H2La2STe (space group P-3m1, no. 164), [1-100] axis strained uniaxially by +3% by PET-MAD-S 1.6+D3(BJ) (machine-learned potential) -> mean atomic volume 20.5 Å³ per atom
cubic Cl3KMn by DFT-HSE06 -> mean atomic volume 25.6 Å³ per atom
C3HfNb2W (space group R3m, no. 160), 6 GPa by vdW-DF -> mean atomic volume 12.6 Å³ per atom
Ge2NiRu2 (space group P4/mbm, no. 127), 5 GPa by GAM -> mean atomic volume 13.5 Å³ per atom
Cu3NiPt2 (space group P3m1, no. 156) by DFT-HSE06 -> mean atomic volume 13.3 Å³ per atom
Br2GaI (space group C2/m, no. 12) by PET-OMat-S+D3(BJ) (machine-learned potential) -> mean atomic volume 37.4 Å³ per atom
Mn2S4V (space group C2/m, no. 12) by DFT-PBEsol -> mean atomic volume 14.3 Å³ per atom
wurtz-stannite Ag2GeHgS4 by DFT-PBEsol -> mean atomic volume 22.5 Å³ per atom
Br6K2Pb (space group I4/m, no. 87) by DFT (LDA) -> mean atomic volume 30.0 Å³ per atom
C2F3N (space group P21/c), at 1.5 GPa by rVV10 -> mean atomic volume 12.7 Å³ per atom
Nb2NiV (space group Ama2, no. 40), [010] axis strained uniaxially by -0.8% by PET-MAD-S 1.6 (machine-learned potential) -> mean atomic volume 15.0 Å³ per atom
ZrNbO4 (space group Pmmm) by SevenNet-0 (machine-learned potential) -> mean atomic volume 12.8 Å³ per atom
N2NbTa (space group P-3m1, no. 164) by PET-MAD-S 1.6 (machine-learned potential) -> mean atomic volume 10.8 Å³ per atom
Fe4ReV5 (space group P4/mmm, no. 123) by DFT-PBEsol -> mean atomic volume 11.9 Å³ per atom
Cu4Al2InBS8 (space group C2), -0.5% biaxial strain in the (001) plane by PET-OMAD-S (machine-learned potential) -> mean atomic volume 17.4 Å³ per atom
Cu2SiTe3 (space group Cm, no. 8), chemically ordered, Imm2 by PET-MAD-S 1.6 (machine-learned potential) -> mean atomic volume 26.1 Å³ per atom
C2N2Se3 (space group Pnma, no. 62), 1 GPa by r2SCAN+D4 -> mean atomic volume 19.9 Å³ per atom [measured: C2N2Se3 (Pnma) at ambient pressure: volume 21.32 Å³/atom (125 K, diffraction)]
Ti3S3SeTe2 (space group Cm) by rev-vdW-DF2 -> mean atomic volume 22.7 Å³ per atom
Cl6LuNa3 (space group R-3, no. 148) by DFT (LDA) -> mean atomic volume 24.1 Å³ per atom
Mo2Ta (space group P63/mmc, no. 194) by DFT-r2SCAN -> mean atomic volume 17.0 Å³ per atom
C2Ga2TaZr3 (space group P-3m1, no. 164) by PET-OMat-S (machine-learned potential) -> mean atomic volume 16.4 Å³ per atom
AgCoNiSb4 (space group C2/m, no. 12) by DFT-r2SCAN -> mean atomic volume 20.6 Å³ per atom
GeHg6La2Si (space group Amm2, no. 38) by PET-OMat-S (machine-learned potential) -> mean atomic volume 24.9 Å³ per atom
AlCaNO (space group Pca21, no. 29) by DFT-HSE06 -> mean atomic volume 13.2 Å³ per atom
famatinite-type As4GaIn3 by DFT (LDA) -> mean atomic volume 25.9 Å³ per atom
HfTa5Si4 (space group P4/m) by DFT-PBEsol -> mean atomic volume 15.7 Å³ per atom
Mg7O8Zn (space group R-3m, no. 166) by MACE-MPA-0 (machine-learned potential) -> mean atomic volume 9.7 Å³ per atom
O4WZn (space group Pnc2, no. 30) by DFT-r2SCAN -> mean atomic volume 11.1 Å³ per atom [measured: O4WZn (P2/c): volume 11.07 Å³/atom (293 K, diffraction)]
HfMgO6Y2 (space group R-3, no. 148) by vdW-DF3-opt2 -> mean atomic volume 12.5 Å³ per atom
C4GeSi5 (space group Imm2, no. 44), [100] axis strained uniaxially by +2% by PET-MAD-S 1.6 (machine-learned potential) -> mean atomic volume 12.0 Å³ per atom
RbSeO2F (space group P21/m), -1.6% biaxial strain in the (001) plane by DFT-HSE06 -> mean atomic volume 20.8 Å³ per atom
Bi2Te3 (space group R-3m, no. 166), 3 GPa by DFT-r2SCAN -> mean atomic volume 31.8 Å³ per atom [measured: Bi2Te3 (R-3m) at ambient pressure: volume 33.87 Å³/atom (diffraction)]